When N4 Si2 Zr1 (#6) (-2.4% [010] uniaxial strain) is calculated with LDA (remark: doubtful: the k-points may have missed a band edge, or a crossing of bands), the electron effective mass is 1.11 m_e. When Ag1 Cl5 Li4 (#166) (+2% [11-20] uniaxial strain, lateral dimensions fixed) is calculated with PBE, the calculated electronic band gap is 3.2 eV. We ran LDA on B2 NiAl (Pm-3m) (remark: without LO-TO splitting) and found that its ω_max(Γ) is 310 cm^-1. When VOCl (Pmmn) (-0.8% biaxial strain in the (001) plane) is calculated with LAK, the net magnetization is 0.7 μB per atom. We ran RPBE on Ag (Fm-3m) (remark: doubtful) and found that its electronic DOS in a window of about ±0.2 eV centered on the Fermi energy is 0.276 states/eV per atom. We ran r2SCAN on beta-pyrochlore CsOs2O6 (biaxially strained by -3% in the (001) plane) and found that its electronic DOS in a window of about ±0.4 eV centered on the Fermi energy is 0.579 states/eV per atom, its energy difference ΔE with respect to the unstrained lattice is 24.01 meV per atom and its average of the two in-plane principal stresses (tension taken as positive) is -8.734 GPa. When Fe1 Ni1 (#221) is calculated with SCAN, the net magnetization is 1.9 μB per atom. Experimentally, Fe0.5Ni0.5 (alloy, Fm-3m) has a saturation moment per atom of 1.56 μB (single crystal, 300 K, disordered, volume magnetization). We ran PBE+D3(BJ) on LiAlCl2Br2 (Cm) and found that its ΔE_f is -1.6 eV per atom. We ran AM05 on Cd1 O8 Sn2 Zn3 (#6) and found that its electron effective mass is 0.16 m_e. When Se1 Te7 V4 (#156) is calculated with rev-vdW-DF2, the V/N is 24 Å3/atom. When I5 La3 Si1 (#2) is calculated with PBEsol, the calculated direct gap E_g,dir is 0.371 eV. We ran HSEsol on an ultrathin sheet of Al1 O3 Sc1 and found that its calculated direct gap E_g,dir is 3.741 eV. We ran PBEsol on L12 Ni3Fe (Pm-3m) and found that its net magnetization is 1.2 μB per atom. In experiments on it, the saturation moment per atom is 1.22 μB (single crystal, 300 K, atomically ordered, volume magnetization). We ran GFN1-xTB (tight binding) on hcp Cu (#194) (biaxially strained by +2% in the (0001) plane) and found that its lowest ω_opt(Γ) (< 0 if imaginary) is 70.95 cm^-1. We ran PET-OMat-S (machine-learned potential) on Co1 Mn1 Ni6 (#123) (-1% [110] uniaxial strain) and found that its V/N is 11 Å3/atom. When Ga1 Pt2 (#189) is calculated with rSCAN, the V/N is 15 Å3/atom. Experimentally, Ga1 Pt2 (Pmma) has a volume of 14.67 Å³/atom (diffraction).